1. Hf₂Nb₂TiC₅ [I4mm, #107], at 2 GPa: PBE electronic DOS in a window of about ±0.2 eV centered on the Fermi energy 0.272 states/eV per atom
2. Ba₃Au₂ [R3̄, #148], -1% biaxial strain in the (0001) plane: PBEsol electronic DOS in a window of about ±0.4 eV centered on the Fermi energy 0.850 states/eV per atom, strain energy Es 0.637 meV atom⁻¹, mean in-plane normal stress in the tension-positive convention -0.304 GPa
3. titanium orthosilicate (TiSiO₄) [Cmmm, #65], +2% biaxial strain in the (001) plane: PBE volume per atom 9.6 Å³ per atom
4. K₂Na₂V₂O₅ [P2₁/c, #14]: PBE+U formation enthalpy -2.00 eV atom⁻¹
5. CaMn₂Si₄O₁₂ [C2, #5]: MACE-MPA-0 (machine-learned potential) volume per atom 11.7 Å³ per atom
6. Zr₃NbTi₄Si₈ [Pmm2, #25]: PBEsol electronic DOS in a window of about ±0.4 eV centered on the Fermi energy 0.584 states/eV per atom
7. ordered Cd₀.₇₅Zn₀.₂₅Se₀.₅Te₀.₅ [Cm, #8], -3% uniaxial strain along [001]: r2SCAN volume per atom 29.9 Å³ per atom
8. ordered Hf₀.₇₅Zr₀.₂₅O₂ [I4̄2m, #121]: vdW-DF-cx computed bandgap energy 4.39 eV
9. ordered W₀.₂₅Mo₀.₇₅Se₂ [Pmm2, #25]: r2SCAN+rVV10 (remark: doubtful: the result may have an error that comes from the set-up or the analysis) me* 0.88 m_e
10. ordered Si₀.₅Ge₀.₅ [Pmna, #53], -2% biaxial strain in the (001) plane: GFN1-xTB (tight binding) strain energy Es 7.371 meV atom⁻¹, mean in-plane normal stress in the tension-positive convention -2.619 GPa
11. Cd₄HfSnO₈ [P2/m, #10], at 7.5 GPa: r2SCAN first-shell Cd bond distance (max.) 2.486 angstrom, ΔV/V0 -4.350 %
12. ordered PbZr₀.₅Hf₀.₅O₃ [P4/mmm, #123]: SevenNet-0 (machine-learned potential) (remark: without LO-TO splitting) highest optical phonon frequency at Γ 737 cm⁻¹
13. BC8 germanium, at 3 GPa: PBEsol (remark: without LO-TO splitting) highest optical phonon frequency at Γ 274 cm⁻¹ [measured: Ge (Fd-3m) at ambient pressure: highest zone-centre phonon = 301 cm⁻¹ (Raman spectroscopy)]
14. titanium (Ti) [Fm3̄m, #225]: RPBE second-order elastic constant C44 58.83 GPa, polycrystalline Poisson's ratio ν (Hill average) 0.340, aggregate compressional wave velocity VP 5.859 km/s, polycrystalline transverse sound velocity 2.887 km/s, Debye characteristic temperature from elastic data 369.5 K [measured: Ti (P63/mmc): Poisson's ratio = 0.31 (polycrystal, 298 K), longitudinal speed of sound = 6070 m/s (298 K), transverse speed of sound = 3.12 km/s (commercially pure); Ti (hcp, P63/mmc): Debye temperature = 420 K (determined near 4 K)]
15. MgCdZn2O4 [Amm2], +2% uniaxial strain along [100]: MACE-MPA-0 (machine-learned potential) volume per atom 14.1 Å³ per atom
16. SrCu2O3 [Cmmm], -2% biaxial strain in the (001) plane: PBE (remark: doubtful) mean in-plane normal stress in the tension-positive convention -8.407 GPa
17. ordered In₀.₂₅Ga₀.₅Sc₀.₂₅N [P3m1, #156], -1% uniaxial strain along [0001]: PBEsol computed smallest direct gap 1.157 eV
18. Rb₂CoSi₂O₆ [C222₁, #20]: r2SCAN net magnetic moment μ 0.27 μB/atom
19. ordered Hf₀.₂₅Zr₀.₇₅N [C2/m, #12], +1.6% uniaxial strain along [010]: LDA (VWN) electronic DOS in a window of about ±0.2 eV centered on the Fermi energy 0.319 states/eV per atom
20. ScIn2P2As [P-6m2]: rSCAN electronic DOS in a window of about ±0.2 eV centered on the Fermi energy 0.095 states/eV per atom
21. HgInGaTe₄ [Aem2, #39]: r2SCAN computed smallest direct gap 0.663 eV
22. Co3PO4F3 [R3]: MACE-MPA-0 (machine-learned potential) (remark: doubtful: it relaxed to a cell whose proportions differ from the given one's by over 8%) lowest optical-branch frequency at the BZ center (negative for an imaginary mode) 60.10 cm⁻¹
23. ordered In₀.₅Al₀.₅SnO₃ [R3, #146]: PBE+U computed bandgap energy 1.17 eV
24. SbFeO₂F₂ [C2/c, #15], at 2 GPa: HSE03 computed bandgap energy 2.04 eV
25. ScInN2 [P3m1]: PBE0 computed smallest direct gap 3.114 eV
26. Li₁₆Nb₂N₈O [R3̄, #148], -0.8% biaxial strain in the (0001) plane: HSE06@PBE computed bandgap energy 4.58 eV
27. TiPtS₄ [P2/m, #10], on the lattice of HfPtS4: PBE+D3(BJ) computed smallest direct gap 0.497 eV
28. zinc silicon nitride (ZnSiN₂) [P2₁/c, #14]: PBE (remark: doubtful) direction-averaged hole mass mh (harmonic mean) 1.181 m_e
29. PbCdSe2 [R-3m]: revPBE lowest optical-branch frequency at the BZ center (negative for an imaginary mode) 47.37 cm⁻¹
30. Li₄Fe₄As₃Bi [P4mm, #99], spins ferromagnetic: PBEsol lattice parameter a 5.401 angstrom, c 6.219 angstrom, mass density 6.269 g/cm3, average nearest-neighbor distance ⟨dNN⟩ 2.479 angstrom
31. VWN₂ [Imm2, #44], -3% uniaxial strain along [100]: r2SCAN+rVV10 electronic DOS in a window of about ±0.2 eV centered on the Fermi energy 0.484 states/eV per atom, ⟨vF⟩ 4.291 10⁵ m/s
32. MgBi₂TiO₆ [R3, #146], +0.8% biaxial strain in the (0001) plane: LDA strain energy Es 1.351 meV atom⁻¹, mean in-plane normal stress in the tension-positive convention 2.562 GPa